B1 plutonium monoselenide by rVV10 -> bulk elastic modulus 63 GPa [experimental value: bulk modulus 98 GPa (high-pressure experiment)]
CaOCl in C2/m by MACE-MPA-0+D3(BJ) (machine-learned potential) -> E_f -2.5 eV atom⁻¹